WC predicts that Pb3Zn3S2Te4 (P4mm) has a calculated band gap of 0.00 eV.

SevenNet-l3i5 (machine-learned potential) predicts that 211 MAX phase vanadium aluminum carbide (+2.25% biaxial strain in the (10-10) plane) has a strain energy Es of 9.185 meV/atom and an average in-plane stress (tensile positive) of 5.326 GPa.

DFT-PBEsol gives Ba₂SrCu₃As₃ (#155) (R32 order with 58% unlike pairs) an electronic density of states near the Fermi level (within about 0.4 eV) of 0.298 states/eV per atom and an energy difference ΔE with respect to the R32 arrangement having 67% dissimilar-atom pairs of -1.409 meV/atom.

rSCAN gives delta′-Ti2N (I41/amd) (+2.4% uniaxial strain along [001], other dimensions held) an electronic density of states near the Fermi level (within about 0.2 eV) of 0.408 states/eV per atom.

DFT-PBEsol predicts that Gd₂Co₂B₃C (#1) (at 3 GPa) has an atomic volume of 12.7 Å^3/atom.

hybrid DFT (HSE06) predicts that TiAu₄ (#87) (remark: doubtful: the average over energy may be far from the value at the Fermi level itself, and can even change the other way) has an electronic density of states near the Fermi level (within about 0.2 eV) of 0.360 states/eV per atom.

hybrid DFT (HSE06) gives Ga6AlP6As (R3m) (at 4 GPa) a calculated band gap of 1.92 eV.

MACE-MPA-0 (machine-learned potential) gives Sn3Ge2Si (P3m1) (-1.5% biaxial strain in the (0001) plane) an atomic volume of 28.2 Å^3/atom.

When YOCl (P4/nmm) is measured, the volume is 16.75 Å³/atom (diffraction). HSE06+D3 gives yttrium oxychloride (#59) an atomic volume of 22.1 Å^3/atom.

DFT-PBEsol gives AgPtAu6 (I4/mmm) (+1.5% biaxial strain in the (110) plane) (remark: doubtful) an electronic density of states near the Fermi level (within about 0.2 eV) of 0.310 states/eV per atom and a strain energy Es of 2.987 meV/atom.

hybrid DFT (HSE06) predicts that CaPt₂As (#122) has an enthalpy of formation of -0.70 eV atom⁻¹.

DFT-PBEsol predicts that LiAgSn₂Te₂F₂ (#115) has a calculated Eg (direct) of 1.326 eV.

hybrid DFT (HSE06) predicts that cubic lanthanum orthoferrite (remark: doubtful) has a calculated band gap of 1.20 eV.

hybrid DFT (HSE06) predicts that ludlockite PbFe₄As₁₀O₂₂ (remark: not the ground state) has a calculated band gap of 2.48 eV.

MACE-MPA-0 (machine-learned potential) predicts that BaVMnP2 (I-4m2) has an atomic volume of 19.9 Å^3/atom.

hybrid DFT (HSE06) gives Cu6Ge (R-3m) a calculated band gap of 0.00 eV.

DFT (r2SCAN) gives MnFeHfSn₂ (#119) an atomic volume of 19.2 Å^3/atom.

hybrid DFT (HSE06) gives MgCd₂ZnO₄ (#25) a calculated band gap of 0.16 eV.

hybrid DFT (HSE06) gives InS (Pnnm) (remark: doubtful) a k at 589 nm of 0.000.

Experiment gives BaYCo2O5 (P4/mmm) a volume of 12.61 Å³/atom (diffraction). DFT (r2SCAN) predicts that BaYCo₂O₅ (#123) (spins alternating (001) planes) has an atomic volume of 12.4 Å^3/atom.

DFT-PBEsol predicts that CaLaRh₄Ge₄ (#123) has an enthalpy of formation of -0.88 eV atom⁻¹.

r²SCAN+rVV10 gives Ta2GaCl6 (C2/m) an enthalpy of formation of -1.25 eV atom⁻¹.

LAK predicts that AlB2-type VB2 (P6/mmm) has an electronic density of states near the Fermi level (within about 0.2 eV) of 0.388 states/eV per atom and an average Fermi velocity of 5.079 10⁵ m/s.

DFT (LDA) predicts that hafnium trisulfide (#11) (+1.5% uniaxial strain along [100]) has an atomic volume of 19.0 Å^3/atom.

rev-vdW-DF2 gives TiSn₂Se₆ (#148) (on the lattice of TiSn2S6) an electronic density of states near the Fermi level (within about 0.2 eV) of 0.446 states/eV per atom.

r²SCAN+D3(BJ) predicts that C₂₂H₁₂O₄ (#2) has a Voigt–Reuss–Hill shear modulus of 5.41 GPa, an E_VRH of 14.10 GPa and a VRH Poisson's ratio of 0.303.

hybrid DFT (HSE06) predicts that Ta3Cu5 (P4/mmm) has an electronic density of states near the Fermi level (within about 0.2 eV) of 0.605 states/eV per atom.

DFT-PBEsol gives EuCo₄Sb₃ (#123) a calculated band gap of 0.00 eV.

DFT (r2SCAN) gives Pb3Ge3Si2 (R3m) a crystal density of 6.737 g/cm3, a mean nearest-neighbour distance of 2.565 Å, a lattice parameter along the a axis of 3.872 Å, a cell parameter along the c axis of 51.01 Å and an average nearest-neighbor distance at the 4-coordinate Pb site of 3.265 Å.

DFT (r2SCAN) gives CsTlMg₂Sb₂ (#164) an enthalpy of formation of -0.48 eV atom⁻¹.

OFR2 gives VCr7 (P4/mmm) an enthalpy of formation of -0.01 eV atom⁻¹.

As measured, SrRuO3 (Pnma) at ambient pressure has a band gap of 0 eV (a metal, no gap). hybrid DFT (HSE06) gives SRO (#186) (at 15 GPa) a calculated band gap of 0.00 eV.